At the SevenNet-0 (machine-learned potential) level, NaZrAsO5 (space group C2/c) shows a volume of 14.4 Å^3/atom.
At the DFT-PBEsol level, B2NP (space group Pmc21) shows a volume of 8.6 Å^3/atom.
According to r2SCAN+SOC, Ti6AlSi (space group P-6m2) has a volume of 16.0 Å^3/atom.
According to DFT-HSE06, In2B3As2Sb3 (space group R3m) has a volume of 21.7 Å^3/atom.
According to DFT-PBEsol, Cd3Zn2Se2Te3 (space group Imm2) (under 2 GPa) has a volume of 28.1 Å^3/atom.
At the DFT-r2SCAN level, Mo4NbTa (space group P-3m1) shows a volume of 16.3 Å^3/atom.
According to optB88-vdW, MgTe (space group F-43m) (+1.6% biaxial strain in the (001) plane) has a volume of 35.0 Å^3/atom. As measured, unstrained MgTe (P63mc) has a volume of 33.00 Å³/atom (diffraction).
At the DFT-r2SCAN level, Co6NbHfSc4 (space group I4/mmm) shows a volume of 15.5 Å^3/atom.